NaGeO6I [P312, no. 149], -2% (0001) biaxial strain by sX-LDA => calculated energy gap 5.71 eV
hafnium(IV) nitride (Hf3N4) [Pnma, no. 62] by Hartree-Fock+SOC => calculated energy gap 8.66 eV; vs expt.: Hf3N4 (I-43d): band gap = 1.8 eV (at an unstated temperature, by x-ray absorption and emission)
SrAu2PdGe [Imm2, no. 44] by rVV10 => calculated energy gap 0.00 eV
Cs2Na3LiAs2 [Pm] by CAM-B3LYP => calculated energy gap 3.23 eV